{"formula": "TmFeH4", "sg": "Cmcm", "xc": "r2SCAN", "energy of formation [eV/atom]": -0.45}
{"formula": "In3 Ti4 Zn1", "sg": "P4/mmm, no. 123", "xc": "PBEsol", "net moment [μB/atom]": 0.00}
{"formula": "Sr3Cd11", "sg": "Immm", "xc": "r2SCAN", "net moment [μB/atom]": 0.00}
{"formula": "marcasite-type RuTe2", "sg": "Pnnm, no. 58", "xc": "r²SCANh", "remark": "without LO-TO splitting", "top optical phonon [cm-1]": 244, "experiment": "RuTe2 (Pa-3): highest zone-centre phonon 247 cm⁻¹ (single crystal, 80 K, far-infrared reflectance peak)"}
{"formula": "BiMgO3", "sg": "R3", "xc": "r2SCAN", "energy of formation [eV/atom]": -1.78}
{"formula": "Ag2 Hg1 S1 Se3 Sn1", "sg": "Cm, no. 8", "xc": "r²SCAN+rVV10", "shear modulus [GPa]": 11, "Young's modulus [GPa]": 31}
{"formula": "Mg1 Pd12 Zr3", "sg": "P4/mmm, no. 123", "xc": "r2SCAN", "phonon-limited resistivity at 300 K along the best direction in r2SCAN, with any correction for spin-orbit coupling [μΩ cm]": 9.48}
{"formula": "ZnSc2S4 thiospinel", "xc": "r2SCAN", "net moment [μB/atom]": 0.00}
{"formula": "Bi6 Ca4 O13", "sg": "Amm2, no. 38", "xc": "r²SCAN+rVV10", "net moment [μB/atom]": 0.00}
{"formula": "O6 Sc3 V1", "sg": "Ibca, no. 73", "xc": "r²SCAN+U", "shear modulus [GPa]": 86, "Young's modulus [GPa]": 224}
{"formula": "Bi2 O5 Ti1", "sg": "Cmc21, no. 36", "case": "temperature: 300", "xc": "Boltzmann equation in the hybrid HSE06", "mean lattice thermal conductivity at 300 K by the Boltzmann equation in HSE06 [W/(m K)]": 1.47, "lattice thermal conductivity in its worst direction at 300 K by the Boltzmann equation in HSE06 [W/(m K)]": 1.16, "ratio of the best direction's lattice thermal conductivity to the worst's at 300 K by the Boltzmann equation in HSE06": 1.63, "mean width of the phonons, as a share of their frequency, at 300 K by the Boltzmann equation in HSE06 [%]": 6.03, "share of the lattice thermal conductivity that is tunnelling between modes at 300 K by the Boltzmann equation in HSE06 [%]": 33.70}
{"formula": "Al2 Si1 Te1", "sg": "I-42d, no. 122", "xc": "Boltzmann equation in the hybrid HSE06", "share of the lattice thermal conductivity that is tunnelling between modes at 300 K by the Boltzmann equation in HSE06 [%]": 0.67, "ratio of the best direction's lattice thermal conductivity to the worst's at 300 K by the Boltzmann equation in HSE06": 1.09, "lattice thermal conductivity in its worst direction at 300 K by the Boltzmann equation in HSE06 [W/(m K)]": 14.99, "mean width of the phonons, as a share of their frequency, in HSE06 at 300 K [%]": 0.7, "mean lattice thermal conductivity at 300 K by the Boltzmann equation in HSE06 [W/(m K)]": 15.93}
{"formula": "Sb3 Sn1(02-21)", "sg": "R-3m, no. 166", "xc": "r²SCAN+rVV10", "surface energy [J/m2]": 0.46}
{"formula": "Al1 Cu1 Zr4(11-20)", "sg": "P-6m2, no. 187", "xc": "r2SCAN", "surface energy [J/m2]": 1.65}
{"formula": "In3 Te2", "sg": "R-3m, no. 166", "xc": "r²SCAN+rVV10", "net moment [μB/atom]": 0.00}
{"formula": "Sn4 Tc1 Ti1(110)", "sg": "I4/mcm, no. 140", "xc": "r2SCAN", "surface energy [J/m2]": 1.08}
{"formula": "Ba5In6O14", "sg": "Cmc21", "case": "(111) surface", "xc": "r2SCAN", "surface energy [J/m2]": 0.73}
{"formula": "Os1 Si1 Zr1(100)", "sg": "Pnma, no. 62", "xc": "r2SCAN", "work function [eV]": 3.06}
{"formula": "B1 La1 Pt2(11-20)", "sg": "P6222, no. 180", "xc": "r2SCAN", "surface energy [J/m2]": 1.28}
{"formula": "Be2 P4 Si1 Sn1(101)", "sg": "I-4, no. 82", "xc": "r2SCAN", "remark": "may be polar", "surface energy [J/m2]": 1.22}
{"formula": "Al1 Hf4 N3", "sg": "P63/mmc, no. 194", "xc": "PBEsol", "energy of formation [eV/atom]": -1.53}
{"formula": "Cu1 Nb1 Zr1", "sg": "P4/nmm, no. 129", "xc": "r²SCAN, from the optical spectrum", "plasma energy of the free electrons [eV]": 5.05}
{"formula": "Heusler YPd2In", "xc": "r2SCAN", "logarithmic mean energy of the phonons that couple in r2SCAN [meV]": 7.1, "London penetration depth without defects in r2SCAN [nm]": 43, "coherence length without defects in r2SCAN [nm]": 454, "spread of the superconducting gap over the Fermi surface in r2SCAN [%]": 49, "product of λ and the phonons' mean square energy in r2SCAN [meV²]": 55}
{"formula": "Zn8TeSe7", "sg": "F-43m", "xc": "strained cells' stresses (r²SCAN)", "longitudinal modulus, as AMSET was given it [GPa]": 101}